## Cr1 Cu1 O4 Pb1 (C2/m)
PBE+U results
formation enthalpy: -1.51 eV per atom

## PbZnNCl (P3m1)
PBE+D3(BJ) results
cell volume per atom: 22.6 Å³ per atom

## ScSiGeNbO8 (I-4m2)
LDA results
remark: without LO-TO splitting
top zone-centre optical mode: 1022 cm⁻¹

## Hf1 Si8 Ta2 Ti1 (Pm), -3.6% biaxial strain in the (001) plane
PBE results
cell volume per atom: 14.7 Å³ per atom

## TaSbO5 (Amm2)
LDA results
remark: doubtful: it includes the strain energy of another functional's geometry
formation enthalpy: -2.33 eV per atom

## ZrVSe2Te2, sheet, +1.6% biaxial strain in its plane
PBEsol results
remark: doubtful
WF: 4.95 eV

## Li2AuSb (F-43m), +1.6% uniaxial strain along [111]
MACE-MPA-0 (machine-learned potential) results
cell volume per atom: 18.1 Å³ per atom
experimental value: unstrained Li2AuSb (F-43m): volume 16.71 Å³/atom (diffraction)

## Al5 Cu1 (Amm2)
MACE-MPA-0 (machine-learned potential) results
formation enthalpy: 0.00 eV per atom